Computed values

We ran r2SCAN+rVV10 on TaSiCl$_{8}$ in Pm, #6 and found that its volume is 26.7 Å³ per atom.
When Na$_{2}$MgI$_{4}$ in Pnma, #62 is calculated with r²SCAN, the volume is 39.0 Å³ per atom.
We ran r2SCAN+rVV10 on Tl$_{2}$CdSnSe$_{4}$ in C2/c, #15 and found that its volume is 29.9 Å³ per atom.
We ran r²SCAN on EuYbGa$_{4}$ in P$\bar{6}$m2, #187 and found that its volume is 21.2 Å³ per atom.
When Tl6SnI10 in P-31m is calculated with r2SCAN+rVV10, the volume is 37.3 Å³ per atom.
When As$_{8}$S$_{14}$ in P$\bar{1}$, #2 is calculated with r2SCAN+rVV10, the volume is 24.4 Å³ per atom.
When CsV$_{2}$OSe$_{2}$ in P4/mmm, #123 is calculated with r2SCAN+rVV10, the volume is 21.1 Å³ per atom.
We ran r²SCAN on KCr$_{2}$F$_{6}$ in P4/mmm, #123 and found that its volume is 14.0 Å³ per atom.
When AlSeBr in Pnnm, #58 is calculated with HSE06+D3, the volume is 27.4 Å³ per atom.
When Co$_{4}$O(PO$_{4}$)$_{2}$Cl in Pmn2$_{1}$, #31 is calculated with r2SCAN+U, the volume is 13.5 Å³ per atom.
We ran r²SCAN on KBe$_{2}$H$_{5}$ in C2, #5 (no spin) and found that its volume is 11.3 Å³ per atom.
When Ca$_{5}$Lu$_{4}$O$_{11}$ in C2/m, #12 is calculated with r²SCAN, the volume is 13.6 Å³ per atom.
We ran r2SCAN+U on Li2CoSiO4 in Pna21 and found that its volume is 10.3 Å³ per atom.
When HfSnO$_{3}$ in R3m, #160 is calculated with r²SCAN, the volume is 14.4 Å³ per atom.
When AgCuCl$_{2}$ in I$\bar{4}$2d, #122 is calculated with GGA-PBE, the volume is 23.5 Å³ per atom.
We ran GGA-PBE on lutetium tungstate (Lu$_{2}$W$_{3}$O$_{12}$) in P$\bar{4}$m2, #115 and found that its volume is 24.1 Å³ per atom.
When HfSbNS in P$\bar{1}$, #2 is calculated with GGA-PBE, the volume is 23.8 Å³ per atom.
When KFe$_{2}$As$_{2}$ in I4/mmm, #139 is calculated with r²SCAN, the volume is 21.7 Å³ per atom.
We ran r2SCAN+U on Cs$_{2}$HgMnCl$_{6}$ in Fm$\bar{3}$m, #225 and found that its volume is 28.5 Å³ per atom.
We ran r²SCAN on LaMnSi in P4/nmm and found that its volume is 22.2 Å³ per atom.
We ran GGA-PBE on Ho$_{2}$O$_{2}$BrCl in Pmma, #51 and found that its volume is 22.0 Å³ per atom.
When Cs$_{2}$AgBi in P6$_{3}$/mmc, #194 is calculated with HSEsol, the volume is 41.8 Å³ per atom.
We ran r²SCAN on Hf$_{2}$Ta$_{2}$N$_{3}$ in R$\bar{3}$m, #166 (no spin) and found that its volume is 12.3 Å³ per atom.
We ran r²SCAN on AgCd in Pm-3m and found that its volume is 18.7 Å³ per atom. In the lab, AgCd (Pm-3m) shows a volume of 18.46 Å³/atom (diffraction).
We ran r²SCAN on Th2Fe11Co6 in R-3m and found that its volume is 13.7 Å³ per atom.
When KAg2BS3 in P2/c is calculated with r²SCAN, the volume is 21.4 Å³ per atom.
When CaZrNi$_{4}$ in F$\bar{4}$3m, #216 is calculated with r²SCAN, the volume is 14.2 Å³ per atom.
When ScCo$_{2}$In in Fm$\bar{3}$m, #225 is calculated with GGA-PBE, the volume is 14.9 Å³ per atom.
We ran r2SCAN+U on BaNi$_{2}$F$_{6}$ in P4/mmm, #123 and found that its volume is 14.6 Å³ per atom.
We ran GGA-PBE on HoRuGe in Pnma, #62 and found that its volume is 18.7 Å³ per atom.
We ran r2SCAN+U on MnAlCrO$_{4}$ in Imma, #74 and found that its volume is 10.3 Å³ per atom.
When NaBa in Cmcm, #63 is calculated with GGA-PBE, the volume is 52.4 Å³ per atom.